Simulation summary

We ran Tersoff (force field) on SiGe (P-3m1) and found that its volume is 21.3 Å³/atom. We ran PBE on ordered Sc0.75In0.25N (P2/m) and found that its cell parameter a is 5.600 angstrom, its b is 3.231 angstrom, its lattice constant c is 10.70 angstrom, its mass density is 5.322 g/cm^3, its mean nearest-neighbor separation is 2.262 angstrom and its lattice parameter β (conventional cell) is 99.69 deg. When Re4S2SeTe5 (Pm) is calculated with HSE06, the computed band gap is 0.00 eV. When MgCdCo2O4 (P3m1) is calculated with PBE (remark: not the ground state), the mass density is 5.064 g/cm^3, the mean nearest-neighbor separation is 2.007 angstrom, the cell parameter a is 3.326 angstrom, the lattice constant c is 21.81 angstrom and the mean bond length between the Co site and its 4 nearest neighbours is 1.992 angstrom. When ordered Ga0.5Al0.5N (P4/mmm) (uniaxially strained by -3% along [001]) is calculated with GW (G0W0 from PBE), the computed band gap is 1.89 eV. We ran PBEsol on Cs2SnI6 (Fm-3m) (+2% uniaxial strain along [001]) and found that its volume is 43.0 Å³/atom. When unstrained Cs2SnI6 (Fm-3m) is measured, the volume is 43.67 Å³/atom (293 K, diffraction). We ran PET-OMat-S (machine-learned potential) on SnIn3Au4 (Pmm2) ((010) in-plane biaxial strain of +3%, no out-of-plane cell relaxation) and found that its E_strained − E_unstrained is 15.90 meV per atom and its mean in-plane stress σ∥ (positive = tensile) is 3.521 GPa. We ran PBEsol on Ba2TiRuO6 (P4/mmm) (-1% biaxial strain in the (001) plane) and found that its volume is 12.4 Å³/atom. We ran HSE06@PBE on BiAl3O6 (Cm) and found that its computed band gap is 1.35 eV. When ordered Mg0.5Cd0.5WO3 (R3) is calculated with PET-MAD-S 1.6 (machine-learned potential), the lowest optical phonon frequency at Γ (imaginary shown as negative) is -173.3 1/cm. When ordered Cd0.75Hg0.25S0.5Se0.5 (Pmm2) is calculated with MACE-MPA-0 (machine-learned potential), the formation energy is -0.52 eV atom⁻¹. We ran optB88-vdW on cubic perovskite STO (uniaxial ε_[001] = -3%, ε⊥ = 0) and found that its E_strained − E_unstrained is 12.52 meV per atom and its axial stress under uniaxial loading (tensile positive) is -11.79 GPa.